* chromium(III) chloride (CrCl$_3$), 2D sheet, +2% biaxial strain in its plane: HSE ionization energy 8.5 eV
* rhombohedral YSc$_2$In$_2$N$_5$ (space group R3m, #160), -0.75% uniaxial strain along [11-20]: GGA-PBEsol volume 12 A^3/atom
* tetragonal ordered Sn$_{0.25}$Si$_{0.75}$ (space group P$\bar{4}$m2, #115), -1% biaxial strain in the (110) plane: SevenNet-0 (machine-learned potential) energy relative to the unstrained structure 1.513 meV atom⁻¹, ⟨σ$_∥$⟩ (tension positive) -1.053 GPa
* CuSbOSe (space group R3m), at 8 GPa: GW (G₀W₀@PBE) theoretical minimum direct band gap 1.568 eV
* AuCl (space group P42/ncm): optB88-vdW Voigt–Reuss–Hill shear modulus 6.84 GPa, polycrystalline Young's modulus (Hill) 18.45 GPa, C$_{11}$ 27.72 GPa, C$_{12}$ 21.62 GPa, C$_{13}$ 16.14 GPa
* trigonal ordered Hf$_{0.25}$Zr$_{0.75}$Se$_2$ (space group P$\bar{3}$m1, #164), +0.5% biaxial strain in the (0001) plane: r²SCAN+rVV10 volume 26 A^3/atom
* orthorhombic Cs$_2$NiAsI (space group Ima2, #46): DFT-LDA ΔH$_f$ -0.6 eV per atom
* trigonal InGa$_3$Se$_2$S$_2$ (space group P3m1, #156), +3% uniaxial strain along [1-100]: PBE0@PBE theoretical bandgap 2.1 eV
* trigonal PbCdSSe (space group P3m1, #156): PBE+U theoretical minimum direct band gap 1.571 eV
* orthorhombic Cd$_3$Hg$_3$Zn$_2$Se$_8$ (space group Cmm2, #35), +2.4% biaxial strain in the (001) plane, other dimensions held: r²SCAN (remark: without LO-TO splitting) highest phonon wavenumber at q = 0 (without LO–TO splitting) 192 cm⁻¹
* cubic Rb$_4$ZrSe$_4$ (space group P$\bar{4}$3m, #215), -2% biaxial strain in the (110) plane: PET-OMat-S (machine-learned potential) energy relative to the unstrained structure 2.472 meV atom⁻¹, ⟨σ$_∥$⟩ (tension positive) -0.512 GPa
* triclinic CuHfF$_6$ (space group P$\bar{1}$, #2), +3% shear strain between [100] and [010]: GGA-PBEsol (remark: doubtful) shear stress component 0.985 GPa
* orthorhombic Ti$_2$N$_2$O (space group Cmc2$_1$, #36): GGA-PBE longest center-to-vertex distance in the Ti coordination polyhedron 1.930 Å
* MgCd4ZnTe6 (space group Cm): GLLB-SC direction-averaged hole mass m$_h$ (harmonic mean) 0.249 m₀
* rhombohedral InAlO$_3$ (space group R$\bar{3}$c, #167): GGA-PBEsol volume 10 A^3/atom
* PtZrSSe$_3$, 2D sheet, -1.5% biaxial strain in its plane: HSE06@PBE theoretical bandgap 1.1 eV
* Y$_3$SbTe$_6$, 2D sheet: GGA-PBEsol mean NN distance 2.953 Å, z$_{max}$ − z$_{min}$ of the atomic positions 7.229 Å, unit-cell parameter a 4.286 Å, b-axis length 7.455 Å, average of the 6 shortest interatomic distances from the Y site 3.059 Å
* thortveitite-type copper pyroarsenate: GGA-PBEsol volume 12 A^3/atom; vs experiment: Cu2As2O7 (C2/c): volume 12.40 Å³/atom (293 K, diffraction)
* hexagonal ordered In$_{0.5}$Ga$_{0.5}$Te (space group P$\bar{6}$m2, #187): MACE-MPA-0+D3(BJ) (machine-learned potential) minimum optical phonon frequency ω$_{min}$ at the Γ point (imaginary modes negative) 18.25 cm⁻¹
* wurtzite aluminum antimonide, -1% biaxial strain in the (10-10) plane: HSE06@PBE theoretical minimum direct band gap 1.410 eV; vs experiment: unstrained AlSb (F-43m): smallest direct gap 2.2 eV (Gamma-point gap)
* orthorhombic TiTaO$_4$ (space group Pmn2$_1$, #31), -2% biaxial strain in the (100) plane: PET-OMat-S (machine-learned potential) energy relative to the unstrained structure 9.915 meV atom⁻¹, ⟨σ$_∥$⟩ (tension positive) -7.096 GPa
* orthorhombic SrSnTi$_2$O$_6$ (space group Amm2, #38): r²SCAN ΔH$_f$ -2.9 eV per atom
* monoclinic NbMoS$_3$ (space group P2$_1$/m, #11): r²SCAN near-Fermi-level density of states (DOS, window half-width ≈ 0.2 eV) 0.325 states/eV per atom
* Sc2GaAlO6 (space group Cm), -2% uniaxial strain along [010]: GGA-PBEsol volume 11 A^3/atom